r2SCAN run on CuAlGeSe4 [I-4] finished: volume per atom = 23.4 Å^3/atom
HSEsol run on chalcopyrite-type ZnSnSb2 finished: volume per atom = 30.6 Å^3/atom
r2SCAN run on ordered Mg0.5Hg0.5Se [Pmn21] finished: volume per atom = 27.8 Å^3/atom
r2SCAN run on Zr4NbN4 [I4/m] finished: volume per atom = 13.0 Å^3/atom
r2SCAN run on SrPt3Al2 [P6/mmm] finished: volume per atom = 18.2 Å^3/atom; vs experiment: volume = 18.02 Å³/atom (293 K, diffraction)
r2SCAN run on CdAlAsSe [R3m] finished: volume per atom = 25.4 Å^3/atom
r2SCAN run on Cr3MnAl2 [P4mm] finished: volume per atom = 13.7 Å^3/atom
r2SCAN+rVV10 run on ordered Cd0.5Zn0.5SnAs2 [I-4] finished: volume per atom = 26.4 Å^3/atom